DFT results

According to LDA, orthorhombic Hf2WTiO8 in Cmm2, No. 35 has a net spin moment of 0.11 μ_B/atom.

According to SCAN, TiTaO4 in P-421m (-1.5% biaxial strain in the (001) plane) has a net spin moment of 0.17 μ_B/atom.

According to MS2, FeO in I-4m2 (at 4.5 GPa) has a net spin moment of 0.00 μ_B/atom.

According to PBEsol, rhombohedral CaRu2HfO6 in R32, No. 155 has a net spin moment of 0.14 μ_B/atom.

According to r2SCAN, monoclinic Mg2MnB6 in C2/m, No. 12 has a net spin moment of 0.37 μ_B/atom.

At the PBE+U level, triclinic Cs6FeGe2O8 in P-1, No. 2 shows a net spin moment of 0.23 μ_B/atom.

According to rVV10, trigonal Ge2V2Te5 in P-3m1, No. 164 (P-3m1 order with 0% unlike pairs) has a net spin moment of 0.56 μ_B/atom.

At the PBE level, orthorhombic Ru5Ga3 in Cmmm, No. 65 shows a net spin moment of 0.26 μ_B/atom.

According to WC, MoLi7 in Fm-3m has a net spin moment of 0.41 μ_B/atom.

According to r2SCAN, AgCrSe2 in R-3m has a net spin moment of 0.75 μ_B/atom. Experimentally, AgCrSe2 (hexagonal delafossite-type, polar R3m) has a saturation moment per atom of 0.7 μB (single crystal, in a saturating field, pulsed-field magnetization).

At the PBEsol level, rhombohedral PdCoNi6 in R-3m, No. 166 (at 10 GPa) shows a net spin moment of 0.66 μ_B/atom.

At the LAK level, rhombohedral RhCo in R-3m, No. 166 (+3.6% biaxial strain in the (11-20) plane) shows a net spin moment of 1.56 μ_B/atom.

According to PBEsol, an ultrathin sheet of Ni2PClBr2 (+3% uniaxial strain in its plane, at right angles to a shortest lattice vector) has a net spin moment of 0.18 μ_B/atom.

At the PBE+U level, triclinic Li5V8O16 in P-1, No. 2 shows a net spin moment of 0.03 μ_B/atom.

According to PBE, MnFe2CoNi8 in C2/m (+2% uniaxial strain along [100]) has a net spin moment of 1.27 μ_B/atom.

At the PBEsol+U level, orthorhombic Sr2Mn2O5 in Pbam, No. 55 (remark: not the ground state) shows a net spin moment of 0.89 μ_B/atom.

At the PBEsol level, cubic HgFeAl4Se8 in F-43m, No. 216 shows a net spin moment of 0.29 μ_B/atom.

At the LDA+U level, Mn2ZrTiO6 in R3 (+2.4% biaxial strain in the (0001) plane) (remark: not the ground state) shows a net spin moment of 1.00 μ_B/atom.

According to r2SCAN, rhombohedral Li8VO6 in R-3, No. 148 has a net spin moment of 0.07 μ_B/atom.

At the PBEsol level, CoAu in R-3m (on the lattice of AgAu) shows a net spin moment of 0.95 μ_B/atom.

According to PBEsol, Mn2Ni4AuSi in R-3m has a net spin moment of 0.99 μ_B/atom.

At the PBEsol level, MnFe2Ni in C2/m (+2% biaxial strain in the (001) plane, other dimensions held) (remark: doubtful) shows a net spin moment of 0.53 μ_B/atom.

At the r²SCAN+rVV10 level, CoNi in R-3m shows a net spin moment of 1.26 μ_B/atom. When Co0.5Ni0.5 (alloy, fcc, Fm-3m) is measured, the saturation moment per atom is 1.173 μB (298 K).

At the vdW-DF-cx level, Fe2CrO4 in Imma shows a net spin moment of 0.34 μ_B/atom. Experiment gives Fe2CrO4 (Fd-3m) a saturation moment per atom of 0.286 μB.

According to LDA, monoclinic Fe3CoPt3Ni in P2/m, No. 10 has a net spin moment of 1.46 μ_B/atom.

According to PBEsol, ZnNi2O4 in Fd-3m (-1% biaxial strain in the (111) plane) has a net spin moment of 0.28 μ_B/atom.

According to PBEsol, thiospinel NiFe2S4 has a net spin moment of 0.26 μ_B/atom.

At the optB88-vdW level, L11 PtCo shows a net spin moment of 1.08 μ_B/atom. In experiments on PtCo (P4/mmm), the net moment is 1.2 μB/atom.

According to PBEsol, tetragonal Mn2GaAlGe2 in P4mm, No. 99 (-2.4% biaxial strain in the (110) plane) has a net spin moment of 0.52 μ_B/atom.

According to PW91, trigonal Ru3Ir2Co in P-3m1, No. 164 (-1.5% uniaxial strain along [0001]) has a net spin moment of 0.22 μ_B/atom.

According to PBEsol, tetragonal Mn2GaAlSn2 in P4mm, No. 99 (spins ferromagnetic) has a net spin moment of 0.73 μ_B/atom.

At the PBEsol level, orthorhombic Ru3Co in Imm2, No. 44 shows a net spin moment of 0.13 μ_B/atom.